Compound; Space group; Case; observed; Method; Remark; Result
SrRh6Sn3P; P-6m2; -; -; WC; -; DOS near E_F (about ±0.4 eV) 0.458 states/eV per atom
monoclinic ordered MgMnS₁.₅Se₀.₅; Cm; +1% [001] uniaxial strain; -; MS2; -; maximum spin magnetic moment on a single atom 4.346 Bohr magnetons
trigonal Sn₂PtS₃Se₃; P3m1; -0.8% (0001) biaxial strain; -; rev-vdW-DF2; doubtful: the gap is so narrow that the bands may be crossed or inverted; theoretical energy gap 0.07 eV
trigonal BaMg₂P₂O₈; P3̄; -2% (0001) biaxial strain; -; HSE03; -; theoretical smallest valence-to-conduction band gap at the same k-point 6.496 eV
trigonal CaMgCu₂P₂; P3̄m1; -; -; r²SCAN; -; "spectral reflectance at 589 nm 42.13 %; index of refraction n for 589 nm light 4.367; 589 nm extinction coefficient 1.174; index of refraction n for 193 nm light 1.563; 193 nm extinction coefficient 1.894"
Mn2FeNi2CoAl2; P-4m2; -; -; PBEsol+SOC; -; magnetization M 1.11 μB/atom
rhombohedral GaP; R3̄m; -; "GaP (F-43m): refractive index = 3.02; GaP (zincblende, F-43m): electronic permittivity = 9.04"; GGA-PBEsol; doubtful; "mean high-frequency relative permittivity 12.63; orientationally averaged refractive index in the long-wavelength limit 3.554"
tetragonal Ag₅Li₃; P4/mmm; -; -; v2-sregTM; -; DOS near E_F (about ±0.2 eV) 0.344 states/eV per atom
Fe2CoPd; Cmmm; +1% biaxial strain in the (001) plane; -; GGA-PBEsol; -; magnetization M 1.87 μB/atom
monoclinic Te₂O₂SeS; Pm; biaxially strained by +2% in the (001) plane, cell otherwise fixed; -; r2SCAN+D3(BJ); -; effective mass of electrons 0.27 mₑ
Hf2AlO; P63/mmc; -; -; HSE; -; "single-crystal elastic constant C33 249.2 GPa; single-crystal elastic constant C44 114.5 GPa; isotropic Poisson ratio (VRH) 0.238; aggregate compressional wave velocity V_P 5.243 km s⁻¹; polycrystalline shear wave velocity 3.073 km s⁻¹; Debye temperature Θ_D from the average sound velocity 407.6 K"
monoclinic Hg₃SeTe₂; Cm; chemically ordered, Imm2; -; Stillinger-Weber (force field); -; ΔE vs. Cc order 0.287 meV per atom
tetragonal K₂AgBr₇; I4/mmm; -; -; HSE; -; E_form -0.83 eV per atom
monoclinic Ca₄Ni₄Ga; C2/m; -; -; MACE-MPA-0 (machine-learned potential); -; mean atomic volume 20.9 Å³/atom
rhombohedral Pb₄ZnS₄Se; R3m; -; -; TASK; -; theoretical energy gap 1.85 eV
trigonal Sn₂HfSSe₅; P3m1; -; -; rVV10; -; E_form -0.68 eV per atom
Sr2YBiO2Te3; Cm; -2.4% biaxial strain in the (001) plane; -; HSE; -; theoretical energy gap 2.27 eV
monoclinic KAuCdS₂; P2/c; +1% [100] uniaxial strain; -; HSE; -; theoretical energy gap 3.00 eV
tetragonal V₅Ru₄Ir; P4/mmm; -; -; r²SCAN; -; DOS near E_F (about ±0.2 eV) 1.281 states/eV per atom
monoclinic Pb₃Cd₂S₅; C2/m; -; -; LDA; -; hole conductivity effective mass (directional harmonic mean) 0.241 mₑ
hexagonal Mn₄CdGaC₂; P6̄m2; -; -; GGA-PBEsol; -; magnetization M 0.94 μB/atom
TaSTe; F-43m; -; -; AM05; -; theoretical energy gap 0.00 eV
hexagonal Mo₄GaPbC₂; P6̄m2; using the Mo₄GaGeC₂ cell parameters; -; r2SCAN-L; -; DOS near E_F (about ±0.2 eV) 0.538 states/eV per atom
triclinic ordered Hg₀.₅Zn₀.₅Se₀.₁₂₅S₀.₁₂₅Te₀.₇₅; P1; -; -; r²SCAN; -; "length of lattice vector a 8.438 angstrom; b 8.445 angstrom; c lattice constant 8.752 angstrom; D_calc 6.719 g/cm³; average nearest-neighbor distance 2.583 angstrom; shortest Se nearest-neighbour distance 2.465 angstrom"